Experiment gives Co2Nb (Fd-3m) a volume of 12.95 Å³/atom (diffraction).
Task: estimate the r²SCAN result for cubic Laves phase Co2Nb.
Answer: average volume per atom 13.0 Å^3/atom

Q: What does r²SCAN give for Al2Fe3Nb3 [P6_3/mmc, hexagonal]?
A: The average volume per atom is 14.7 Å^3/atom.

Task: estimate the r²SCAN result for B5C2N5 [P2/c, monoclinic].
Answer: average volume per atom 9.4 Å^3/atom

Q: What does PBEsol give for F42PbPd7Zn6 [R-3, rhombohedral]?
A: The average volume per atom is 12.7 Å^3/atom.

As measured, BeSiN2 (Pna21) has a volume of 8.36 Å³/atom (diffraction).
Task: estimate the r²SCAN result for orthorhombic BeSiN2 [Pna21].
Answer: average volume per atom 8.3 Å^3/atom

Experiment gives O2Si (C2/m) a volume of 19.52 Å³/atom (340 K, diffraction).
Task: estimate the r²SCAN result for O2Si [C2/m, monoclinic].
Answer: average volume per atom 19.8 Å^3/atom

Task: estimate the r2SCAN+U result for LiNi2TiSi2O8 [Pc].
Answer: average volume per atom 10.2 Å^3/atom

Q: What does r²SCAN give for B4O3N2 [P31m]?
A: The average volume per atom is 10.0 Å^3/atom.

Task: estimate the r²SCAN result for BaCu6Al5 [I-42d].
Answer: average volume per atom 15.5 Å^3/atom

In the lab, O2Ti (P42/mnm) shows a volume of 10.41 Å³/atom (diffraction).
Q: What does PBEsol give for O2Ti [P321, trigonal]?
A: The average volume per atom is 10.1 Å^3/atom.

Q: What does r²SCAN give for Mg3N2 [Pbcn, orthorhombic] (spin polarisation off)?
A: The average volume per atom is 11.6 Å^3/atom.

Task: estimate the HSE06 result for K3DySc2O6 [I-42d].
Answer: average volume per atom 18.9 Å^3/atom